Computed values

HSE06 hybrid DFT predicts that CoAs2O6 (space group P-31m) has a sizes of the largest moments within atomic spheres (Co) of 2.69 μB. When it is measured, the ordered moment is 2.66 μB (for Co, low-temperature neutron powder diffraction). HSE06 hybrid DFT gives Cs3NaCa2F9 (space group P-3m1) a sizes of the largest moments within atomic spheres (F) of 0.17 μB. HSE06 hybrid DFT predicts that Co2Te2BrCl (space group Pmm2) has a sizes of the largest moments within atomic spheres (Co) of 0.79 μB. HSE06 hybrid DFT predicts that C4H16Cl4CuN2O2 (space group C2/c) has a sizes of the largest moments within atomic spheres (Cu) of 0.67 μB. HSE06 hybrid DFT gives Ca3Cr2O7 (space group I4/mmm) a sizes of the largest moments within atomic spheres (Cr) of 1.62 μB. HSE06 hybrid DFT gives RbMn2PuBr8 (space group P-3) a sizes of the largest moments within atomic spheres (Pu) of 4.81 μB and a sizes of the largest moments within atomic spheres (Mn) of 4.37 μB. HSE06 hybrid DFT gives YVO3 (space group Imma) a sizes of the largest moments within atomic spheres (V) of 1.50 μB. As measured, YVO3 (low-temperature perovskite phase (below 75 K), Pnma) has an ordered moment of 1.72 μB (single crystal, for V, neutron diffraction magnetic refinement). HSE06 hybrid DFT predicts that KTiI3 (space group P1) has a sizes of the largest moments within atomic spheres (Ti) of 1.71 μB.